C5H16N2O10P2 (P-1): theory against experiment

Volume. Experiment gives 8.76 Å³/atom (193 K, diffraction). Calculations give 8.564 Å³/atom with CHGNet 0.3.0+D3(BJ) (machine-learned potential) and 8.681 Å³/atom with rVV10.